We ran r2SCAN on Ge₄Ni₂Pd (space group R3̄m) and found that its lowest optical phonon at the zone centre (negative if imaginary) is 78.67 cm⁻¹. When HgSeTe₂Zn₂ (space group P3m1) is calculated with HSE03, the computed smallest direct gap is 0.326 eV. When AgZnNO4 (space group I-4) is calculated with MACE-MPA-0 (machine-learned potential) (remark: without LO-TO splitting), the highest zone-center phonon frequency is 762 cm⁻¹. When F₆FeV (space group R3̄) is calculated with rev-vdW-DF2+U, the net magnetic moment is 0.38 μB per atom. We ran HSE06 on orthorhombic CdCu₂GeS₄ and found that its density is 4.537 g/cm³, its mean distance to the nearest neighbour is 2.293 Å, its lattice constant a is 7.738 Å, its lattice constant b is 6.589 Å, its lattice constant c is 6.322 Å and its mean distance from Ge to its 4 nearest neighbours is 2.235 Å. When it is measured, the density is 4.6 g/cm³ (orthorhombic, from X-ray cell) and a = 7.692, b = 6.555, c = 6.299 Å (diffraction, on the paper's own axes). When C₄HfSi₂W (space group P3m1) is calculated with HISS, the computed band gap is 0.00 eV. When gahnite (Al₂O₄Zn) (under biaxial strain of -1% in the (110) plane) is calculated with PBEsol, the static dielectric constant is 8.8. When unstrained Al2O4Zn (Fd-3m) is measured, the static permittivity is 8.5 (ceramic, at 12.3 GHz). We ran rSCAN on Ta₅W₃ (space group Cmmm) and found that its density of states within about 0.2 eV of the Fermi level is 0.872 states/eV per atom. We ran SevenNet-l3i5 (machine-learned potential) on MnZn12 (space group Im-3) and found that its formation energy is 0.01 eV per atom. When Ir₃O₈W (space group Immm) is calculated with MACE-MPA-0 (machine-learned potential), the bulk modulus is 257 GPa. We ran vdW-DF-cx on AlAs₅BGa₃ (space group Imm2) and found that its computed smallest direct gap is 0.520 eV. When BiNbO₆Pb₂ (space group P4/mmm) is calculated with HSE06, the density of states within about 0.2 eV of the Fermi level is 0.110 states/eV per atom.